Task: estimate the PBE+D3 result for FeB-type HfSi (space group Pnma).
Answer: formation enthalpy -0.91 eV/atom
Experiment gives HfSi (Pnma) a formation enthalpy of -34 kcal/mol (298 K, listed as formation energy).

Task: estimate the revPBE, Reuss's bound, as under hydrostatic pressure result for kieserite-type FeSO₄·H₂O.
Answer: bulk elastic modulus 36 GPa
As measured, it has a bulk modulus of 45 GPa (high-pressure diffraction).